First-principles data

## La4ZrSc3Bi2Sb2 (space group C2)
PBEsol results
computed band gap: 0.00 eV

## CaPtSi (space group Pnma), (010) surface, 8.7 Å film
PBEsol results
computed band gap: 0.00 eV

## Ta2MoS5Se (space group Cm)
MS1 results
computed band gap: 0.00 eV

## TiWP2 (space group P-3m1)
HSEsol results
computed band gap: 0.00 eV

## B3N2P (space group I-4m2)
HISS results
computed band gap: 2.78 eV

## LuVO3 (space group Pnma), (001) surface, 5.1 Å film
PBEsol results
computed band gap: 0.00 eV

## (010)-oriented MgVO3 surface (space group Cmcm), 5.1 Å film
LDA results
computed band gap: 0.49 eV

## (11-20)-oriented Nb4CuGaC2 surface (space group P-6m2), 6.2 Å film
HSE06 results
computed band gap: 0.00 eV

## (100)-oriented CaGa2SiN4 surface (space group I-42m), 12.3 Å film
HISS+SOC results
computed band gap: 2.06 eV

## V4N3, (100)-oriented film, about 8 Å thick
HISS results
computed band gap: 0.00 eV

## (100)-oriented K2AgVSe4 surface (space group Fddd), 5.9 Å film
HSE06 results
computed band gap: 1.04 eV

## (001)-oriented B20 PtAl surface, 4.9 Å film
PBEsol results
computed band gap: 0.00 eV
observed: bulk PtAl (P213): band gap 0 eV (a metal, no gap)

## Hf3ZrS2Se6 (space group Pm)
HSE06+D3 results
computed band gap: 1.17 eV

## (101)-oriented SrNi4In2 surface (space group I4/mcm), 13.8 Å film
PBEsol results
computed band gap: 0.00 eV

## Mo2VS3Se3 (space group Cm), sheet, 2 layers
SCAN+rVV10 results
computed band gap: 0.00 eV

## MoRu2Al (space group P4/mmm)
HSE06 results
computed band gap: 0.00 eV

## Ga2AsSb (space group I-42d)
GW (G0W0 from r2SCAN) results
computed band gap: 1.17 eV
observed: GaAs0.5Sb0.5 (alloy, F-43m): band gap 0.81 eV

## (101)-oriented TiHg surface (space group P4/mmm), 14.4 Å film
r2SCAN results
computed band gap: 0.00 eV

## CuInSnSe4 (space group Imma)
HSE06 results
computed band gap: 0.68 eV
observed: CuInSnSe4 (tetragonal): band gap 0.71 eV

## IrCo2NiGa4 (space group R-3m), (11-20) surface, 8.2 Å film
HSE06 results
computed band gap: 0.00 eV

## iridium diboride (IrB2) (space group Pmmn), (100) slab, 7.8 Å film
HSE12s results
computed band gap: 0.00 eV

## (11-20)-oriented Ba2Ga3Si surface (space group P-6m2), 6.5 Å film
r2SCAN results
computed band gap: 0.00 eV

## (11-20)-oriented Ga3AlP2Sb2 surface (space group R3m), 4.1 Å film
HSE06 results
computed band gap: 2.27 eV

## magnesium indium selenide (MgIn2Se4) (space group I-42m), (101) slab, 15.5 Å film
HSE06 results
computed band gap: 1.89 eV

## (110)-oriented Ti4RuFe3 surface (space group P4/mmm), 4.2 Å film
PBEsol results
computed band gap: 0.00 eV

## (010)-oriented Y6AsSe5 surface (space group C2/m), 6.0 Å film
HSE06 results
computed band gap: 0.00 eV

## BeHgS2 (space group I-42d)
WC results
computed band gap: 1.43 eV

## (10-10)-oriented Hf3IrAl3Si2 surface (space group P-62m), 17.0 Å film
HSE06 results
computed band gap: 0.00 eV

## LuAu3, (100) film, about 7 Å thick, with Ag for the outermost Au
r2SCAN-L results
computed band gap: 0.00 eV

## (11-20)-oriented BaMgAu2Al2 surface (space group P-3m1), 6.7 Å film
HSE06 results
computed band gap: 0.00 eV

## ZrIr3Ge4 (space group Pm)
vdW-DF2 results
computed band gap: 0.00 eV

## TaNb2Mo8 (space group C2/m)
r2SCAN+rVV10 results
computed band gap: 0.00 eV